Computed values

At the RPBE level, TiMoCoNi (F-43m) shows an E_form of -0.03 eV/atom.
According to PBEsol, Pt3Hg3Sn2 (Pm) has an E_form of -0.18 eV/atom.
At the PET-OMat-S (machine-learned potential) level, monoclinic ordered Ta0.5Nb0.5Al3 (C2/m, no. 12) shows an E_form of -0.37 eV/atom.
According to r2SCAN, orthorhombic Co2 Ni1 Si2 V1 (Pmc21, no. 26) (remark: doubtful: it includes the strain energy of another functional's geometry) has an E_form of -0.42 eV/atom.
At the r2SCAN level, tetragonal ordered SnSe0.5Te0.5 (P4mm, no. 99) (remark: doubtful: it includes the strain energy of another functional's geometry) shows an E_form of 0.22 eV/atom.
According to r2SCAN, MnFe2PdNi8 (P4mm) (remark: doubtful: it includes the strain energy of another functional's geometry) has an E_form of -0.15 eV/atom.
According to PET-OMat-S (machine-learned potential), tetragonal Co1 Ni1 Ru1 Si6 (I4mm, no. 107) has an E_form of -0.38 eV/atom.
At the LDA level, trigonal Mo4 S1 Se1 Te6 (P3m1, no. 156) (remark: doubtful: it includes the strain energy of another functional's geometry) shows an E_form of -0.36 eV/atom.
According to SevenNet-l3i5+D3(BJ) (machine-learned potential), trigonal B2 I8 Mg1 (P-3m1, no. 164) has an E_form of -0.44 eV/atom.
At the MACE-MPA-0 (machine-learned potential) level, orthorhombic Nb1 O6 Pb2 Ti1 (Pmm2, no. 25) shows an E_form of -2.27 eV/atom.
At the PBEsol level, trigonal Mn1 Se2 Zn1 (P3m1, no. 156) shows an E_form of -0.43 eV/atom.
At the optB88-vdW level, hexagonal Ag1 Co1 (P-6m2, no. 187) (remark: doubtful: it includes the strain energy of another functional's geometry) shows an E_form of 0.46 eV/atom.
Experiment gives CoAl (Pm-3m) a formation enthalpy of -108 kJ/mol (give or take 0.03, by calorimetry, though another measurement gave -0.694 eV). At the r2SCAN level, orthorhombic cobalt aluminide (Pmm2, no. 25) (space group Pmm2 prior to optimization) (remark: doubtful: it includes the strain energy of another functional's geometry) shows an E_form of -0.29 eV/atom.
According to PET-MAD-S 1.6 (machine-learned potential), TaSe2 (Pa-3) (remark: doubtful: it includes the strain energy of another functional's geometry) has an E_form of -0.49 eV/atom.
According to PBE, orthorhombic Hf1 O3 Se5 Ti3 (Pmm2, no. 25) (remark: doubtful: it includes the strain energy of another functional's geometry) has an E_form of -1.69 eV/atom.
According to PBEsol, trigonal C1 Ge1 Pb1 Sn1 (P3m1, no. 156) has an E_form of 0.79 eV/atom.
At the PET-OMAD-S (machine-learned potential) level, monoclinic C1 N3 Nb1 W3 (Cm, no. 8) shows an E_form of -0.17 eV/atom.
According to MACE-MPA-0 (machine-learned potential), TiZrSi2O8 (I-4) has an E_form of -3.02 eV/atom.
According to PET-OMat-S (machine-learned potential), trigonal Pt2 S4 Se2 Ta1 (P-3m1, no. 164) (remark: doubtful: it includes the strain energy of another functional's geometry) has an E_form of -0.54 eV/atom.
According to PBEsol, tetragonal ordered Ge0.9Si0.1 (I-4m2, no. 119) has an E_form of 0.01 eV/atom.
At the SevenNet-0 (machine-learned potential) level, cubic Al1 Ir1 Mn1 Ta1 (F-43m, no. 216) shows an E_form of -0.64 eV/atom.
At the PBEsol level, trigonal ordered Na0.5Li0.5S (P3m1, no. 156) shows an E_form of -0.87 eV/atom.
At the LDA level, ZrTiN2 (P4/mmm) shows an E_form of -2.10 eV/atom.
When Cu2 Ni1 Sn1 (alloy, Fm-3m) is measured, the formation enthalpy is -56.39 kJ/mol, or -0.1461 eV/atom (298 K, tin solution drop calorimetry). At the TPSS level, orthorhombic Cu2 Ni1 Sn1 (Pmmn, no. 59) (remark: doubtful: it includes the strain energy of another functional's geometry) shows an E_form of -0.10 eV/atom.